DFT results

r²SCAN predicts that neutral V_{O} (5-fold site) in MgTiO3 (C2/m, no. 12) (relative to the pure elements, supercell of 30 atoms) has a defect formation energy of 6.48 eV.

PBE predicts that the (010) surface of TiMoGe2 (P-6m2, no. 187) (4.5 Å thin film) has a density of states within about 0.2 eV of the Fermi level of 1.030 states/eV per atom.

HSE06 gives the (11-20) surface of 2H-Ge (hydrogen-terminated film, 10.0 Å thick) an electron affinity of 3.15 eV.

PBE gives Cl_{S} (next to 3 W) in MoWS4 (P-6m2, no. 187) (1 out of 16) a computed widest gap near the Fermi level of 0.601 eV and a computed gap between filled and empty levels of 0.000 eV. When undoped MoWS4 (alloy, P63/mmc) is measured, the band gap is 1.4 eV (photoluminescence at ambient conditions).